Calculated properties

* copper diphosphide (CuP2) [P21/c]: r2SCAN+rVV10 bulk modulus 103 GPa
* MnNb4Te4 [P4/m]: r²SCAN bulk modulus 16 GPa
* NbRu6Ga5 [Cmmm]: r²SCAN bulk modulus 234 GPa
* manganese(III) fluoride (MnF3) [P212121]: r2SCAN+U+rVV10 bulk modulus 35 GPa
* Al3VO7 [C2]: r²SCAN bulk modulus 165 GPa
* FeGeTe [C2/m]: r²SCAN bulk modulus 21 GPa
* CoNi2 [Pnma]: r²SCAN bulk modulus 223 GPa
* CsBiMnCl6 [P312]: r2SCAN+U+rVV10 bulk modulus 17 GPa
* MnFe2O4 [R3m]: r2SCAN+U+rVV10 bulk modulus 121 GPa [observed: MnFe2O4 (spinel, Fd-3m): bulk modulus = 185 GPa]
* Rb13Fe17O32 [I-4]: r2SCAN+U bulk modulus 60 GPa
* germanium disulfide (GeS2) [P-3m1]: r²SCAN bulk modulus 30 GPa [observed: GeS2 (amorphous): bulk modulus = 13.5 GPa]
* Sr2YO3 [Immm]: r²SCAN bulk modulus 84 GPa
* orthorhombic platinum monogermanide: r²SCAN bulk modulus 160 GPa
* Bi6IrO12 [P-1]: r²SCAN bulk modulus 42 GPa
* CuFeScO4 [P2/m]: r2SCAN+U bulk modulus 178 GPa
* BeSiO3 [R-3]: r²SCAN bulk modulus 113 GPa
* ordered Cd0.5Zn0.5Te [P-4m2]: r²SCAN bulk modulus 45 GPa
* GeRuO4 [I41md]: r²SCAN bulk modulus 258 GPa
* half-Heusler YNiBi [F-43m]: r²SCAN bulk modulus 88 GPa
* CrNb15O13 [P4/mmm]: r²SCAN bulk modulus 236 GPa
* copper sulfate (CuSO4) [C2/c]: r2SCAN+U bulk modulus 62 GPa
* orthorhombic barium disilicide: r2SCAN+rVV10 bulk modulus 36 GPa [observed: bulk modulus = 27.94 GPa (powder, high-pressure X-ray diffraction)]
* YRhSb [Pnma]: r²SCAN bulk modulus 120 GPa
* Cu12Fe17RuO40 [C2/m]: r²SCAN bulk modulus 170 GPa